{"compound": "Zr2LaNaO6", "space_group": "Fm-3m", "method": "PBE0@PBE", "calculated smallest direct gap [eV]": 5.369}
{"compound": "Pb2HfNbO6", "space_group": "P4/mmm", "system": "P4/mmm order with 67% unlike pairs", "method": "DFT-r2SCAN", "volumetric mass density [g cm⁻³]": 9.484, "mean NN distance [Å]": 2.201}
{"compound": "AlWN2", "space_group": "P3m1", "system": "biaxially strained by +2.4% in the (0001) plane", "method": "PET-OMAD-S (machine-learned potential)", "V/N [Å³/atom]": 11.4}
{"compound": "rock-salt TiC", "space_group": "Fm-3m", "system": "+1.5% biaxial strain in the (001) plane, other dimensions held", "method": "PET-OMat-S (machine-learned potential)", "lowest Γ-point phonon frequency excluding acoustic modes (imaginary reported as negative) [1/cm]": 422.2}
{"compound": "WTaS2Se2", "system": "isolated sheet, isotropic in-plane strain of +0.5%", "method": "DFT-PBE", "remark": "doubtful", "workfunction [eV]": 5.69}
{"compound": "Pb4Pd", "space_group": "Ccce", "system": "uniaxial ε_[010] = +1%, ε⊥ = 0", "method": "DFT-PBE", "remark": "doubtful", "average DOS within approximately ±0.2 eV of the Fermi level [states/eV per atom]": 0.488}
{"compound": "Pt2NCl", "space_group": "P4_2", "method": "SevenNet-l3i5 (machine-learned potential)", "stiffness matrix element C44 [GPa]": 12.01}
{"compound": "Hf2Br3Cl3", "space_group": "Cm", "method": "PBE+D3(BJ)", "E_f [eV atom⁻¹]": -1.62}
{"compound": "Zr3HfO8", "space_group": "Amm2", "method": "SevenNet-l3i5 (machine-learned potential)", "E_f [eV atom⁻¹]": -3.35}
{"compound": "AuCuSn2", "space_group": "Pmma", "method": "DFT-PBE", "calculated E_gap [eV]": 0.00}
{"compound": "TiNBr", "space_group": "Cmmm", "system": "at a pressure of 6 GPa", "method": "revPBE", "V/N [Å³/atom]": 16.1, "measured": "TiNBr (Pmmn) at ambient pressure: volume 18.26 Å³/atom (diffraction)"}
{"compound": "MoW3Se8", "space_group": "P-6m2", "method": "rev-vdW-DF2", "calculated E_gap [eV]": 0.93}